DFT results

When BaSF (C2/m) is calculated with DFT-HSE06, the calculated lowest direct bandgap is 3.690 eV. When it is measured, the band gap is 2.7 eV (optical reflectance).

When Au4Ag3 (I4/mmm) is calculated with PET-OMat-S (machine-learned potential), the enthalpy of formation is -0.05 eV/atom.

When Sc3CoAl3SiGe (P-6) is calculated with DFT-PBEsol, the enthalpy of formation is -0.78 eV/atom.

When Sr6ZrO8 (Fm-3m) (at 8 GPa) is calculated with vdW-DF, the volume per atom is 16.9 A^3/atom.

When NiHfN2 (I41/amd) is calculated with DFT-HSE06 (remark: not the ground state; doubtful), the volume per atom is 10.3 A^3/atom.

When ordered ZrTaSi0.25Ge0.75 (Amm2) is calculated with HSE03, the volume per atom is 18.5 A^3/atom.

When Sc2SiS (R-3m) is calculated with PET-OMAD-S (machine-learned potential), the enthalpy of formation is -1.36 eV/atom.

We ran DFT-r2SCAN on CaPdO3 (Cmcm) and found that its calculated band gap is 1.01 eV.

We ran MACE-MPA-0 (machine-learned potential) on ordered HfAuIn0.25Ga0.75 (P-43m) and found that its Hill shear modulus is 34.14 GPa, its aggregate Young's modulus Y (VRH) is 93.03 GPa, its maximum phonon frequency at Γ (simulation cell) is 169.0 cm^-1, its mixing energy relative to HfAuIn and HfAuGa in the F-43m structure is 9.499 meV atom⁻¹, its Hill-averaged Poisson ratio is 0.362 and its vL (polycrystal) is 3.638 km s⁻¹.

We ran PBEsol+DMFT on Ni3AgN (Pm-3m) (-1.5% biaxial strain in the (001) plane) and found that its maximum dynamically screened moment of a d shell in the paramagnetic state is 0.270 μB, its maximum equal-time d-shell moment is 1.055 μB and its mass enhancement factor is 1.756.

We ran DFT-PBEsol on CdHfN2 (R-3m) and found that its harmonic mean of the directional hole effective masses is 0.486 m0.

We ran DFT-PBEsol on KNbS2 (P-6m2) and found that its C13 is 34.68 GPa, its C33 is 165.6 GPa, its C44 is 43.88 GPa, its Hill-averaged Poisson ratio is 0.239, its vL (polycrystal) is 5.869 km s⁻¹ and its shear sound speed (polycrystalline) is 3.438 km s⁻¹.